Simulation summary

Task: estimate the rVV10 result for As2Se3 in C2/m (+1.5% uniaxial strain along [100]).
Answer: lowest zone-center optical phonon frequency (negative if imaginary) 45.21 cm⁻¹

Q: What does DFT-PBEsol give for Ti5MoCo4 in P4/mmm (+0.75% biaxial strain in the (110) plane)?
A: The lowest zone-center optical phonon frequency (negative if imaginary) is 58.97 cm⁻¹.

Task: estimate the PET-OMat-S (machine-learned potential) result for Cu2SiS3 in Imm2, #44.
Answer: lowest zone-center optical phonon frequency (negative if imaginary) 73.60 cm⁻¹, mean phonon thermal conductivity κ_ph at a temperature of 300 K 4.134 W/(m K) and isotopically pure lattice thermal conductivity κ_pure at room temperature, averaged over x, y and z 4.153 W/(m K)
Experimentally, Cu2SiS3 (high-temperature modification) has a thermal conductivity of 2.3 W/(m K) (sample with excess chalcogen).

Task: estimate the DFT-PBEsol result for chalcopyrite copper thiogallate.
Answer: lowest zone-center optical phonon frequency (negative if imaginary) 83.63 cm⁻¹, mean phonon thermal conductivity κ_ph at a temperature of 300 K 14.68 W/(m K), basal-plane (⊥ c) lattice thermal conductivity at room temperature 14.28 W/(m K), c-axis lattice thermal conductivity at room temperature 15.47 W/(m K) and isotopically pure lattice thermal conductivity κ_pure at room temperature, averaged over x, y and z 14.82 W/(m K)
Experimentally, CuGaS2 (I-42d) has a thermal conductivity of 9.3 W/(m K) (295 K).

Task: estimate the PET-OMAD-S (machine-learned potential) result for ordered InAs0.2Sb0.8 in R3m, #160 (at the lattice parameters of Ga5AsSb4).
Answer: lowest zone-center optical phonon frequency (negative if imaginary) -26.48 cm⁻¹

Q: What does SevenNet-l3i5 (machine-learned potential) give for HfTaNbCu in F-43m, #216?
A: The lowest zone-center optical phonon frequency (negative if imaginary) is 81.58 cm⁻¹.

Q: What does EAM (force field) give for Pt2AgAu in P2/m (-1% biaxial strain in the (001) plane)?
A: The lowest zone-center optical phonon frequency (negative if imaginary) is 52.66 cm⁻¹.

Q: What does SevenNet-l3i5 (machine-learned potential) give for Mg2Ta2O7 in Fd-3m?
A: The lowest zone-center optical phonon frequency (negative if imaginary) is -119.8 cm⁻¹.

Q: What does DFT-PBEsol give for Co7Al2 in P-3m1, #164?
A: The lowest zone-center optical phonon frequency (negative if imaginary) is 121.3 cm⁻¹.

Task: estimate the SevenNet-l3i5 (machine-learned potential) result for BaB2HfO6 in R-3c, #167.
Answer: lowest zone-center optical phonon frequency (negative if imaginary) 47.38 cm⁻¹

Q: What does MACE-MPA-0 (machine-learned potential) give for CuTaO3 in R-3, #148?
A: The lowest zone-center optical phonon frequency (negative if imaginary) is 57.27 cm⁻¹.

Q: What does BEEF-vdW give for Heusler Ni2CuSb?
A: The lowest zone-center optical phonon frequency (negative if imaginary) is 144.5 cm⁻¹.